Calculated properties

Task: estimate the DFT (PBE) result for Nd2CuO4-type La$_{2}$PdO$_{4}$.
Answer: V/N 15.1 Å^3/atom
As measured, La2PdO4 (I4/mmm) has a volume of 14.82 Å³/atom (diffraction).

Q: What does DFT (r2SCAN) give for CuMn$_{2}$Cr$_{2}$O$_{8}$ [Imm2]?
A: The V/N is 10.6 Å^3/atom.

Task: estimate the r²SCAN+rVV10 result for HgBr$_{2}$ [P-3m1].
Answer: V/N 29.4 Å^3/atom
In experiments on HgBr2 (Cmc21), the volume is 32.73 Å³/atom (diffraction).

Q: What does r²SCAN+U give for Li$_{2}$Co$_{3}$SbO$_{8}$ [R-3m]?
A: The V/N is 9.7 Å^3/atom.

Task: estimate the r²SCAN+rVV10 result for Sb4SeS5 [P1].
Answer: V/N 27.1 Å^3/atom

Q: What does DFT (r2SCAN) give for LuFeO$_{3}$ [R3c]?
A: The V/N is 11.5 Å^3/atom.
When LuFeO3 (Pnma) is measured, the volume is 10.94 Å³/atom (diffraction).

Q: What does DFT (r2SCAN) give for Cs$_{3}$NaPd$_{2}$H$_{4}$ [Cmcm]?
A: The V/N is 24.0 Å^3/atom.

Task: estimate the DFT (r2SCAN) result for KVO$_{3}$ [Pnma].
Answer: V/N 15.9 Å^3/atom
As measured, KVO3 (Pbcm) has a volume of 15.87 Å³/atom (diffraction).

Task: estimate the DFT (PBEsol) result for Hf3Zr3N [R-3].
Answer: V/N 19.5 Å^3/atom

Task: estimate the r²SCAN+rVV10 result for Pd(AsF6)2 [P-1].
Answer: V/N 12.2 Å^3/atom

Task: estimate the DFT (r2SCAN) result for EuZr(BO$_{3}$)$_{2}$ [P-31c].
Answer: V/N 12.2 Å^3/atom

Task: estimate the DFT (r2SCAN) result for Li$_{3}$Ir$_{3}$SnC [R3].
Answer: V/N 14.6 Å^3/atom